According to DFT-PBEsol, a sheet of Sb2S3 (+0.75% biaxial strain in its plane) has a calculated minimum vertical band gap of 1.251 eV. At the GW (G₀W₀@PBE) level, NaCl-type NaBr shows a calculated minimum vertical band gap of 6.428 eV. In the lab, it shows a band gap of 7.5 eV (NaCl structure, approximate value). At the DFT (r2SCAN) level, monoclinic ZrO2 (P21/c) shows a calculated minimum vertical band gap of 4.206 eV. Experimentally, it has a smallest direct gap of 5.3 eV (monoclinic, electron energy loss spectroscopy). At the DFT-PBE level, tetragonal TaBiO₄ (I4₁/a, No. 88) shows a calculated minimum vertical band gap of 3.590 eV. Experimentally, TaBiO4 (P-1) has a band gap of 3.06 eV (powder, UV-vis diffuse reflectance). At the PBE+D3(BJ) level, Na2BiSbO6 (R3) (+2% biaxial strain in the (0001) plane) shows a calculated minimum vertical band gap of 1.309 eV. At the HSE06@PBE level, tetragonal AgNa₂TlO₂ (I4mm, No. 107) shows a calculated minimum vertical band gap of 2.209 eV. At the HSE06@PBE level, orthorhombic PbSnSi₂O₈ (Imm2, No. 44) (external pressure of 5 GPa) shows a calculated minimum vertical band gap of 3.257 eV. At the WC level, rhombohedral Ga₂InYO₆ (R3, No. 146) (at the lattice parameters of ScInGa₂O₆) shows a calculated minimum vertical band gap of 3.035 eV.